DFT results

Within HISS, beta-ZrSi (Cmcm) (+2.4% uniaxial strain along [010]) is found to have a calculated band gap of 0.00 eV. Experiment gives unstrained ZrSi (phase not stated) a band gap of 0 eV (metallic, no gap).

Within PBEsol+D3(BJ), stannite-type Cu$_2$GeTe$_4$Zn (+1.5% uniaxial strain along [100]) is found to have a calculated band gap of 0.00 eV.

Within LDA, monoclinic Hg$_2$O$_4$W (C2/c) is found to have a calculated band gap of 1.47 eV.

Within LDA, YAu3P (I4mm) is found to have a calculated band gap of 0.00 eV.

Within HSE06, rhombohedral NaS (R3m) is found to have a calculated band gap of 2.26 eV.

Within r2SCAN+D3(BJ), RbK2ScCl6 (R-3) (+0.5% uniaxial strain along [11-20]) is found to have a calculated band gap of 4.67 eV.

monoclinic C$_3$GePb$_3$Sn (Cm) was studied in r2SCAN+SOC, where its calculated band gap equals 0.00 eV.

orthorhombic ordered Zr$_{1.5}$Ti$_{0.5}$N (Amm2) was studied in HSE06, where its calculated band gap equals 0.00 eV.

hexagonal Cu$_2$Ga$_3$La (P6/mmm) (+1.6% biaxial strain in the (10-10) plane) was studied in HSE06, where its calculated band gap equals 0.00 eV.

Within PBEsol, PbCaO2 (Pnma) (at 8 GPa) is found to have a calculated band gap of 1.85 eV.

La3In2Ga (P-3m1) (+0.75% uniaxial strain along [11-20]) was studied in r2SCAN, where its calculated band gap equals 0.00 eV.

Ti2TaMo3 (Cmmm) (+2% uniaxial strain along [100], other dimensions held) was studied in OFR2, where its calculated band gap equals 0.00 eV.

rhombohedral C$_4$Si$_3$Zr (R3m) was studied in PBEsol, where its calculated band gap equals 1.05 eV.

monoclinic Re$_3$S$_3$SeTe$_2$ (Cm) was studied in r2SCAN+D3(BJ), where its calculated band gap equals 0.15 eV.

AgInS2 (P-4m2) was studied in HSEsol, where its calculated band gap equals 1.24 eV. In experiments on AgInS2 (chalcopyrite, I-42d), the band gap is 1.9 eV.

Within RS-DDH+SOC, monoclinic CaGeHfO$_5$ (C2/c) (+3% biaxial strain in the (001) plane, other dimensions held) is found to have a calculated band gap of 6.34 eV.

Within SOGGA11-X, cubic Be$_4$OSe$_3$ (P$\bar{4}$3m) is found to have a calculated band gap of 4.43 eV.

orthorhombic AgKSe (Cmcm) was studied in OFR2, where its calculated band gap equals 1.86 eV.

Within HSE06, hexagonal BPt$_2$ (P6$_3$/mmc) (+2.25% shear strain between [0001] and [11-20]) is found to have a calculated band gap of 0.00 eV.

monoclinic Cd$_3$PbS$_4$ (Cm) was studied in r2SCANh, where its calculated band gap equals 2.24 eV.

Within HSE06, hexagonal AgBaP (P$\bar{6}$m2) (-4.5% uniaxial strain along [0001]) is found to have a calculated band gap of 0.74 eV.

Within HSE06, cubic C$_4$CuGaN$_4$ (P$\bar{4}$3m) (+1.5% uniaxial strain along [111]) is found to have a calculated band gap of 4.67 eV.

Within r2SCAN, CdZn2S3 (I-4m2) (+2.25% biaxial strain in the (001) plane) is found to have a calculated band gap of 2.12 eV.

CuTi2P3 (P-4m2) was studied in PBEsol+DMFT, where its calculated band gap equals 0.00 eV.

Within M06-2X, tetragonal Cd$_2$S$_2$TeZn (I$\bar{4}$m2) is found to have a calculated band gap of 3.72 eV.

Within HSE12s+SOC, LuSi (Cmcm) (on the lattice of ScSi) is found to have a calculated band gap of 0.00 eV. As measured, unstrained LuSi (Cmcm) has a band gap of 0 eV (metallic, no gap).

TiNb5 (Cmmm) (at 7.5 GPa) was studied in PBEsol, where its calculated band gap equals 0.00 eV.

rhombohedral BSe (R$\bar{3}$m) (+2% biaxial strain in the (0001) plane, other dimensions held) was studied in r2SCAN+D3(BJ), where its calculated band gap equals 1.94 eV.

Within HSE06, TlErTe2 (R-3m) (remark: not the ground state; doubtful: the run may have ended in a false, metastable or unconverged electronic or spin state) is found to have a calculated band gap of 0.00 eV.

Within rVV10, monoclinic AsSi (C2/m) is found to have a calculated band gap of 0.81 eV. Experimentally, it has a band gap of 1.45 eV (powder, diffuse reflectance).

Within r2SCAN, tetragonal AgSn$_2$Y (P4/mmm) (on the lattice of MgYSn2) is found to have a calculated band gap of 0.00 eV.

chalcopyrite MgP$_2$Si (I$\bar{4}$2d) was studied in DD-r2SCANH, where its calculated band gap equals 2.15 eV. Experiment gives it a band gap of 2.34 eV (chalcopyrite, UV-vis-NIR transmittance).